DFT results

## Hf2O8SiSn (I-4m2)
PBE results
remark: doubtful
harmonic average of the effective mass of holes over crystal directions: 3.851 m_e

## strontium subnitride (R-3m)
r²SCAN+D3(BJ) results
density ρ: 3.584 g/cc
average nearest-neighbor distance: 2.595 Å
cell length a: 3.821 Å
c-axis lattice parameter: 20.80 Å
⟨dNN⟩ (Sr site, 3-fold coordination): 2.595 Å
measured: density = 3.547 g/cm³ (X-ray), a = 3.85 Å

## Cd3Se2Te (P3m1), +3% biaxial strain in the (0001) plane
r2SCAN results
atomic volume: 32.0 Å3/atom

## AgCo2 (P-3m1)
PBE results
formation enthalpy: 0.28 eV per atom

## zinc silicon nitride (P3m1)
LDA results
conduction-band effective mass: 0.25 m_e

## S6SnSrTi2 (P4/mmm), at 2 GPa
PBEsol results
atomic volume: 20.3 Å3/atom

## Ag3Bi2In3 (Pm), at 3 GPa
PBEsol results
electronic DOS in a window of about ±0.2 eV centered on the Fermi energy: 0.374 states/eV per atom

## Cu5Mo (R-3c), +1.5% biaxial strain in the (0001) plane
PBEsol results
electronic DOS in a window of about ±0.4 eV centered on the Fermi energy: 0.786 states/eV per atom
energy difference ΔE with respect to the unstrained lattice: 6.321 meV atom⁻¹
average in-plane stress (tensile positive): 4.894 GPa

## C2CdMnO6 (R-3)
PBE+U results
formation enthalpy: -1.89 eV per atom

## CoMn (Pm-3m)
r2SCAN results
electronic DOS in a window of about ±0.2 eV centered on the Fermi energy: 0.743 states/eV per atom
spin polarization near EF: 87.10 %
largest local magnetic moment (spin contribution): 2.990 μ_B

## AlB2-type TaB2 (P6/mmm), +1.12% shear strain between [11-20] and [1-100]
PET-MAD-S 1.6 (machine-learned potential) results
lowest optical phonon frequency at Γ (imaginary shown as negative): 412.1 cm⁻¹

## CuOSY (P-6m2)
PBEsol results
computed minimum direct band gap: 1.538 eV

## AuCuSn2 (Pnnm), +1% uniaxial strain along [010]
PBE results
computed bandgap energy: 0.00 eV

## CGeSiSn (Pmm2), at 8 GPa
SCAN results
electronic DOS in a window of about ±0.2 eV centered on the Fermi energy: 0.231 states/eV per atom
average electron speed at the Fermi level: 9.197 10⁵ m/s

## AlB2Sb3 (Cmc21), at 16 GPa
PBE results
electronic DOS in a window of about ±0.4 eV centered on the Fermi energy: 0.120 states/eV per atom

## CoO4V (Cmmm), +2% biaxial strain in the (100) plane
PBE results
cell length a: 6.187 Å
cell length b: 6.445 Å
c-axis lattice parameter: 2.895 Å
density ρ: 5.002 g/cc
average nearest-neighbor distance: 1.897 Å
shortest center-to-vertex distance in the O coordination polyhedron: 1.883 Å

## CdSTe3Zn3 (Pm), +1% biaxial strain in the (001) plane
Stillinger-Weber (force field) results
atomic volume: 27.6 Å3/atom

## AsGa2In2P3 (Pm)
HSE06@PBE results
computed minimum direct band gap: 1.362 eV

## YCoGa5 (P4/mmm), +4.5% biaxial strain in the (001) plane, other dimensions held
PET-OMAD-S (machine-learned potential) results
energy difference ΔE with respect to the unstrained lattice: 39.91 meV atom⁻¹
average in-plane stress (tensile positive): 7.561 GPa

## PbSi4C5 (R3m)
PET-OMat-S (machine-learned potential) results
formation enthalpy: 0.25 eV per atom

## Bi2Ga4PSb (I-42m)
PBEsol results
computed bandgap energy: 0.00 eV

## wurtzite boron phosphide
GFN1-xTB (tight binding) results
longitudinal sound speed in the polycrystalline material: 10.92 km/s
polycrystalline shear wave velocity: 6.880 km/s
Debye temperature from elastic constants: 985.2 K
measured: BP (F-43m): Debye temperature = 985 K

## AgCl2I2Sb (P3m1)
r²SCAN+rVV10 results
electronic DOS in a window of about ±0.2 eV centered on the Fermi energy: 0.495 states/eV per atom

## AlRh2Ti (P4/mmm)
RPBE results
formation enthalpy: -0.92 eV per atom

## Pt3PdSi4 (Pm), +1.5% biaxial strain in the (010) plane
LDA results
longest Pt–X distance (X = first-shell neighbor): 2.920 Å
strain along the (010) plane normal: -1.912 %

## Pd2CuSn (P-6m2)
PW91 results
atomic volume: 18.7 Å3/atom

## HfLaNaO6Sn (I-4), -0.8% uniaxial strain along [110]
r2SCAN results
harmonic average of the effective mass of holes over crystal directions: 1.819 m_e
energy difference ΔE with respect to the unstrained lattice: 0.738 meV atom⁻¹
uniaxial stress (+ tensile, − compressive): -2.095 GPa

## skutterudite cobalt triarsenide
MS2 results
computed minimum direct band gap: 0.312 eV
measured: band gap = 0.25 eV (skutterudite, approximate)

## Cs2NaCoF6 (R-3m)
PBEsol results
largest local magnetic moment (spin contribution): 2.986 μ_B

## RuNiAl2 (Fm-3m)
MACE-MPA-0 (machine-learned potential) results
remark: without LO-TO splitting
maximum zone-center phonon frequency (no LO-TO splitting): 332 cm⁻¹

## InN5Sc2Y2 (P1), P1 order with 53% unlike pairs
PBEsol results
density ρ: 5.897 g/cc
average nearest-neighbor distance: 2.269 Å
cell length a: 5.699 Å
cell length b: 6.630 Å
c-axis lattice parameter: 7.398 Å

## InAlN2 (P3m1), +3% uniaxial strain along [0001], other dimensions held
PET-OMat-S (machine-learned potential) results
energy difference ΔE with respect to the unstrained lattice: 10.65 meV atom⁻¹
uniaxial stress (+ tensile, − compressive): 8.502 GPa